First-principles data

hexagonal AlBNP [P-6m2], -1% uniaxial strain along [11-20] by PBE+D3 (remark: doubtful: the gap is so narrow that the bands may be crossed or inverted) => calculated minimum vertical band gap 0.455 eV
orthorhombic HfO6Zr2 [Immm] by DFT (PBE) => average volume per atom 11 Å3/atom
orthorhombic LiO4Rb2V [Cmc21] by PBE+U => total magnetic moment per atom 0.0 μB per atom
Nb by GFN1-xTB (tight binding) => incompressibility 101 GPa; vs expt.: bulk modulus = 170.2 GPa (bcc)
Ba2LaCu3O7 [Pmmm], +3% biaxial strain in the (001) plane by DFT (PBE) (remark: doubtful) => N(E) within ~0.4 eV of EF 0.426 states/eV per atom
monoclinic MnO2Zn [Cm] by SCAN => calculated energy band gap 0.0 eV
orthorhombic CoFe [Amm2], +2.4% biaxial strain in the (100) plane, other dimensions held by DFT (PBEsol) (remark: doubtful) => strain energy 18.44 meV per atom
S2Ti, two-dimensional crystal, on the lattice of SnS2 by DFT (PBEsol) => average nearest-neighbor distance 2.469 Å, height difference Δz between the highest and lowest atoms 2.583 Å, mean Ti-site bond distance (CN = 6) 2.469 Å
AlSb [F-43m] by PBE+D3 => average volume per atom 30 Å3/atom; vs expt.: volume = 28.86 Å³/atom (diffraction)
rhombohedral InLiSe2 [R-3m] by DFT (PBEsol) => mass per unit volume 5.502 g/cm3, average nearest-neighbor distance 2.758 Å, unit cell dimension a 3.896 Å, lattice parameter c 19.26 Å, mean In-site bond distance (CN = 6) 2.752 Å; vs expt.: InLiSe2 (orthorhombic, Pna21): density = 4.47 g/cm³
CuAu-ordered GaInP2 [P-4m2] by DFT (PBE) => calculated minimum vertical band gap 0.688 eV; vs expt.: GaInP2 (alloy, F-43m): band gap = 1.9 eV (295 K)
trigonal Al3As5BiGa3 [P3m1] by DFT (PBE) => ΔHf -0.3 eV per atom
hexagonal C2SiV [P63mc] by DFT (PBE) (remark: doubtful: it includes the strain energy of another functional's geometry) => ΔHf 0.1 eV per atom
tetragonal InLaO4Sr [I4mm] by DFT (PBE) => calculated minimum vertical band gap 3.578 eV
tetragonal Si2TaW [P4/mmm] by DFT (PBE) => ΔHf 0.3 eV per atom
trigonal Al3Pt2 [P-3m1] by MACE-MPA-0 (machine-learned potential) => ΔHf -1.0 eV per atom; vs expt.: formation enthalpy = -475 kJ/mol (quoted from the de Boer and Pretorius compilations)
PbCdTe2 [R3m] by HSE06@PBE => calculated energy band gap 1.0 eV
WMoSe4 [P-6m2], +3.6% biaxial strain in the (0001) plane by GFN1-xTB (tight binding) => average volume per atom 21 Å3/atom
cubic Ga4Mn [Im-3m] by WC => total magnetic moment per atom 0.0 μB per atom
monoclinic GeMoSi3Ti [C2] by SCAN => N(E) within ~0.2 eV of EF 0.371 states/eV per atom
rhombohedral Co4GeSi3 [R3] by r2SCAN meta-GGA => average volume per atom 11 Å3/atom
hexagonal NbSeTe [P-6m2], P-6m2 order with 5% unlike pairs by PBE+D3(BJ) => ΔHf -0.6 eV per atom
21R-SiC [R3m] by TPSS (remark: doubtful: it includes the strain energy of another functional's geometry) => ΔHf -0.4 eV per atom; vs expt.: SiC (phase not stated): formation enthalpy = -65.3 kJ/mol (298 K)
BePbSSe [P3m1] by rev-vdW-DF2 => ΔHf -0.6 eV per atom
orthorhombic AuCoSn8 [C222] by DFT (PBE) => N(E) within ~0.2 eV of EF 0.383 states/eV per atom
NiW2 [Fm-3m] by MACE-MPA-0 (machine-learned potential) (remark: without LO-TO splitting) => highest Γ-point phonon frequency 177 cm^-1
PbZn2Ge2 [I4/mmm] by DFT (PBEsol) => ΔHf 0.1 eV per atom
MnFeNi2 [Pmmm], +1.5% biaxial strain in the (010) plane by MEAM (force field) => average volume per atom 12 Å3/atom
tetragonal LaP2Ru2 [I4/mmm], -2.4% biaxial strain in the (110) plane by r2SCAN meta-GGA => N(E) within ~0.2 eV of EF 0.476 states/eV per atom, strain energy 19.59 meV per atom, direction-averaged in-plane stress σip (positive for tension) -7.588 GPa
tetragonal HfO8TiZr2 [I-42m], +3% uniaxial strain along [100] by PBE0 => calculated minimum vertical band gap 5.920 eV
trigonal CdMg3O6Zn2 [P3m1] by DFT (PBE) => ΔHf -2.0 eV per atom
tetragonal O6RuSr2Ti [I4/m] by DFT (PBE) => unit cell dimension a 5.573 Å, lattice parameter c 7.919 Å, mass per unit volume 5.673 g/cm3, average nearest-neighbor distance 2.111 Å, shortest bond length from O to its first coordination sphere 1.967 Å, longest O–X distance (X = first-shell neighbor) 1.990 Å